SbFeO$_3$ (R3c, #161); PET-OMat-S (machine-learned potential); bulk modulus: 52 GPa
NbWSSe3 (P3m1), -3% biaxial strain in the (0001) plane; PBE; density of states within about 0.2 eV of the Fermi level: 0.548 states/eV per atom
PtNiSi (P63/mmc); r2SCAN; density of states within about 0.2 eV of the Fermi level: 0.514 states/eV per atom
TaP (I41md); WC; formation energy: -1.01 eV per atom
vanadium iron tin germanide VFe$_5$Sn$_2$Ge$_2$ (Cm, #8); PBE; formation energy: -0.04 eV per atom
TaW$_2$Mo$_3$ intermetallic (Pm, #6); EAM (force field); shear modulus (Hill average): 123.2 GPa; Young's modulus (Hill average): 320.8 GPa
Fe$_3$PtCo intermetallic (P4mm, #99); PBE; net magnetic moment: 2.04 μB per atom
potassium lanthanum tin oxide KLaSn$_2$O$_6$ (I$\bar{4}$2m, #121); SevenNet-0 (machine-learned potential) (remark: without LO-TO splitting); highest zone-center phonon frequency: 706 cm⁻¹
1T-platinum diselenide, -1.5% biaxial strain in the (0001) plane; PBE+D3(BJ); lattice constant a: 3.715 Å; lattice constant c: 4.926 Å; density: 9.955 g/cm³; mean distance to the nearest neighbour: 2.514 Å; shortest distance from Pt to its first shell of neighbours: 2.514 Å; longest distance from Pt to its first shell of neighbours: 2.514 Å [lab value: unstrained PtSe2 (Cd(OH)2 type, P-3m1): a = 3.728, c = 5.081 Å (293 K, X-ray powder diffraction); unstrained PtSe2 (P-3m1): density 9.53 g/cm³]
indium copper scandium oxide InCuSc$_2$O$_4$ (P$\bar{6}$m2, #187); PBE; shear modulus (Hill average): 53.34 GPa; Young's modulus (Hill average): 139.5 GPa; elastic constant C11: 203.4 GPa; elastic constant C12: 59.66 GPa; elastic constant C13: 67.34 GPa; elastic constant C33: 315.2 GPa
cadmium zinc fluoride Cd$_2$ZnF$_6$ (Immm, #71), at 12 GPa; HSE06@PBE; computed smallest direct gap: 5.617 eV
lead hafnium tin oxide Pb$_2$HfSnO$_6$ (P4/mmm, #123); rSCAN (remark: doubtful: it includes the strain energy of another functional's geometry); formation energy: -2.22 eV per atom
indium aluminum oxide InAlO$_3$ (Cm, #8); revPBE+D3; formation energy: -2.10 eV per atom
Li2RhGa (F-43m); PBEsol; lattice constant a: 5.914 Å; density: 5.988 g/cm³; mean distance to the nearest neighbour: 2.561 Å [lab value: a = 6.032 Å]
Sn$_2$GeSeTe$_2$ (P3m1, #156); PBEsol; shear modulus (Hill average): 27.12 GPa; Young's modulus (Hill average): 67.46 GPa; elastic constant C11: 89.94 GPa; elastic constant C12: 21.86 GPa; elastic constant C13: 30.22 GPa
tungsten tantalum silicide W$_3$TaSi$_8$ (P2/m, #10); PBEsol; density of states within about 0.4 eV of the Fermi level: 0.228 states/eV per atom
CoCrS2Br2, sheet, +1.6% biaxial strain in its plane; PBEsol (remark: doubtful); work function: 5.65 eV
hafnium niobium nitride HfNbN$_2$ (P$\bar{6}$m2, #187); PET-MAD-S 1.6 (machine-learned potential) (remark: without LO-TO splitting); highest zone-center phonon frequency: 667 cm⁻¹
Lu (P63/mmc), -2.25% uniaxial strain along [0001], other dimensions held; PBE; mean distance to the nearest neighbour: 3.352 Å; shortest distance from Lu to its first shell of neighbours: 3.352 Å; longest distance from Lu to its first shell of neighbours: 3.503 Å
Ga$_2$AlBN$_4$ (Pm, #6), -3% biaxial strain in the (001) plane; SevenNet-0 (machine-learned potential); energy relative to the unstrained cell: 24.24 meV/atom; mean in-plane stress, positive in tension: -13.54 GPa
lead iron nitride Pb$_2$FeN$_2$ (I4/mmm, #139); rev-vdW-DF2 (remark: doubtful); spin polarisation near the Fermi level: -11.58 %
SnSiSSe$_3$, atomically thin sheet; r2SCAN (remark: doubtful); ionization potential: 6.21 eV
bismuth aluminum oxide BiAlO$_3$ (P6$_3$/mmc, #194); r2SCAN; volume: 12.8 Å³ per atom
NiSb2 (Pnnm), +0.8% biaxial strain in the (010) plane; r2SCAN+rVV10; density of states within about 0.2 eV of the Fermi level: 0.389 states/eV per atom
MnFe$_2$Pd$_3$ intermetallic (P2/m, #10), on the lattice of MnFe2Ni3; LDA; density of states within about 0.2 eV of the Fermi level: 1.067 states/eV per atom; spin polarisation near the Fermi level: 18.74 %; largest spin moment on one atom: 2.521 μB
lanthanum lutetium aluminum oxide LaLuAl$_2$O$_6$ (I$\bar{4}$2m, #121), at 3 GPa; r2SCAN+D3(BJ); computed band gap: 4.37 eV
ordered Sn$_{0.1}$Ge$_{0.9}$ (Imm2, #44), +0.8% uniaxial strain along [001]; PBEsol; longest distance from Ge to its first shell of neighbours: 2.632 Å; mean transverse strain: -0.221 %
cesium lanthanum hafnium oxide CsLaHf$_2$O$_6$ (P4/mmm, #123); MACE-MPA-0 (machine-learned potential); volume: 14.5 Å³ per atom
ScGe$_2$TaO$_6$ (Amm2, #38); TPSS; mean electron effective mass: 0.54 electron masses
rubidium gallium phosphide Rb$_3$GaP$_2$ (C2/c, #15); PBE; volume: 42.1 Å³ per atom [lab value: Rb3GaP2 (Pbca): volume 34.77 Å³/atom (diffraction)]
fcc Fe (Fm-3m); PBE (remark: not the ground state); volume: 10.5 Å³ per atom [lab value: volume 11.58 Å³/atom (diffraction)]
LiRhAl$_2$ intermetallic (Fm$\bar{3}$m, #225); PBEsol; formation energy: -0.70 eV per atom